Computed values

ordered InP0.125As0.375Sb0.5 in Cm, No. 8, tellurium-on-antimony substitution (site 2 of 4), 1 in 12
functional: rev-vdW-DF2
remark: doubtful: it includes the strain energy of another functional's geometry
substitution energy E_sub: -0.48 eV

Ti4FeZn(110) slab in P4/mmm, No. 123, 4.2 Å film
functional: LDA
density of states within about 0.2 eV of the Fermi energy: 1.303 states/eV per atom
near-E_F spin polarization: 0.28 %
largest on-site spin moment: 0.525 μB

BaMnAlIn2 in P4/mmm, No. 123
functional: HSE06
bulk elastic modulus: 67 GPa

Hf3RhPd2Al3, (10-10) film, about 12 Å thick (on the ordered crystal's own axes)
functional: HSE06
calculated band gap: 0.00 eV

Hf2Zr2C in C2/m, No. 12
functional: PBEsol
length of lattice vector a: 5.569 Å
unit-cell parameter b: 3.214 Å
cell parameter along the c axis: 10.37 Å
density ρ: 9.869 g/cc
average nearest-neighbour interatomic distance: 2.598 Å
mean interatomic distance between carbon and its 6 nearest neighbouring atoms: 2.255 Å

CaRhAsF(101) slab in P4/nmm, No. 129, 10.8 Å film
functional: r²SCAN
E_vac − E_F: 4.03 eV

Mo5Ge3C in P6_3/mcm, No. 193, boron-on-carbon substitution, 1 in 4
functional: r²SCAN
density of states within about 0.4 eV of the Fermi energy: 0.705 states/eV per atom

KAlSiO4 in I-4, No. 82, lead-on-aluminum substitution, 1 in 4
functional: PBEsol
net spin magnetisation per cell: 1 μB
largest on-site spin moment: 0.193 μB

PdAuSn6Sb2, film, in (100) orientation,, about 12 Å thick (on the ordered crystal's own axes), with Pb for the outermost Sn
functional: r²SCAN
calculated band gap: 0.00 eV

V2Mo3 in R-3m, No. 166
functional: r2SCAN-L
density of states within about 0.2 eV of the Fermi energy: 0.622 states/eV per atom

AuSn3Sb in P21/c
functional: PBEsol
density of states within about 0.4 eV of the Fermi energy: 0.441 states/eV per atom
Voigt–Reuss–Hill shear modulus: 14.03 GPa
Young's modulus (Voigt–Reuss–Hill average): 38.72 GPa
VRH Poisson's ratio: 0.380
longitudinal sound velocity v_l (polycrystalline): 2.941 km s⁻¹
shear sound speed (polycrystalline): 1.292 km s⁻¹

NiBi3(010) slab in Pnma, No. 62, 6.1 Å film
functional: LDA
remark: doubtful
density of states within about 0.2 eV of the Fermi energy: 0.475 states/eV per atom

ordered Hf0.5Zr1.5Pd in P4mm, No. 99
functional: HSE06
calculated band gap: 0.00 eV

LiN3(11-20) slab in R-3m, No. 166, 9.7 Å film
functional: MACE-MPA-0 (machine-learned potential)
surface energy γ: 0.29 J/m^2

UAsS(100) slab in P4/nmm, No. 129, 9.5 Å film
functional: rVV10
remark: doubtful: the cell isn't fully relaxed
magnetic moment per atom: 0.85 μB/atom

Zr4BN2 in Cmcm, No. 63, oxygen-on-nitrogen substitution, 1 in 12
functional: r²SCAN
length of lattice vector a: 3.325 Å
unit-cell parameter b: 10.73 Å
cell parameter along the c axis: 11.17 Å
average of the 6 shortest interatomic distances from the doping site: 2.317 Å
volume change per atom: -0.116 %

KSrBr3 in R-3, No. 148, neutral vacancy on the strontium sublattice, 30-atom cell
functional: HSE06
mean radial shift ⟨Δr⟩ of the defect's first neighbours (negative if inward): -0.620 Å
largest atomic shift in the host crystal: 4.440 Å

NaGaO2(110) slab in I-42d, No. 122, 7.3 Å film
functional: HSE06
ionization potential (IP): 6.71 eV

Sr3TiO5 in I4/mcm, No. 140, sodium-on-strontium substitution (10-fold site), 1 in 12
functional: r²SCAN
substitution energy E_sub: 4.15 eV

ZrTa3C4 in Pmmm, No. 47, scandium-on-zirconium substitution, 1 in 4
functional: r²SCAN
length of lattice vector a: 3.185 Å
unit-cell parameter b: 4.505 Å
cell parameter along the c axis: 6.395 Å
average of the 6 shortest interatomic distances from the doping site: 2.272 Å
volume change per atom: -0.500 %

Ag3SbF12 in P-1, No. 2, neutral vacancy on the fluorine sublattice (site 1 of 6), 32-atom cell
functional: r2SCANh
calculated widest band gap in the vicinity of the Fermi level: 1.369 eV
calculated occupied-unoccupied gap: 1.236 eV
net spin magnetisation per cell: 1 μB
largest on-site spin moment: 0.591 μB

anticotunnite Mg2Si(010) slab, 6.3 Å film
functional: vdW-DF2
density of states within about 0.2 eV of the Fermi energy: 0.413 states/eV per atom

Ag2In2SiS6 in Cc, No. 9, neutral vacancy on the sulfur sublattice (site 5 of 6), 44-atom cell
functional: HSE06
mean radial shift ⟨Δr⟩ of the defect's first neighbours (negative if inward): 0.152 Å
largest atomic shift in the host crystal: 0.770 Å

BaRhIrSn2 in I-4m2, No. 119, cesium-on-barium substitution, 1 in 5
functional: r²SCAN
substitution energy E_sub: 2.08 eV

wolframite-type MgWO4, titanium-on-tungsten substitution, 1 in 8
functional: HSE06
substitution energy E_sub: 1.97 eV

SbS2, selenium-on-sulfur substitution (next to 1 Sb) in a sheet, 1 in 20
functional: MACE-MPA-0 (machine-learned potential)
substitution energy E_sub: 0.02 eV

Ti6ZnBi in P-6m2, No. 187, antimony-on-bismuth substitution, 1 in 6
functional: N12
remark: doubtful: it includes the strain energy of another functional's geometry
substitution energy E_sub: -1.38 eV

Mg2Y2Cu in C2/c, No. 15, neutral copper-on-yttrium antisite defect, 30-atom cell
functional: HISS
density of states within about 0.4 eV of the Fermi energy: 0.595 states/eV per atom

Sc4Ru3Co(100) slab in I4/mmm, No. 139, 6.7 Å film
functional: HSE03
calculated band gap: 0.00 eV

Ca6PdBi2 in P-62m, No. 189
functional: optB88-vdW
density of states within about 0.2 eV of the Fermi energy: 0.721 states/eV per atom

ordered MgS0.2Te0.8(100) slab in I-4m2, No. 119, 4.5 Å film
functional: PBEsol
remark: doubtful: the cells may differ in a second way, such as a distortion that only some of them made, so their differences needn't come from the stated change
ionization potential (IP): 5.44 eV

K3Ag3As2 in R-3m
functional: SevenNet-0+D3(BJ) (machine-learned potential)
atomic volume: 26.8 A^3/atom
experiment: volume = 27.64 Å³/atom (diffraction)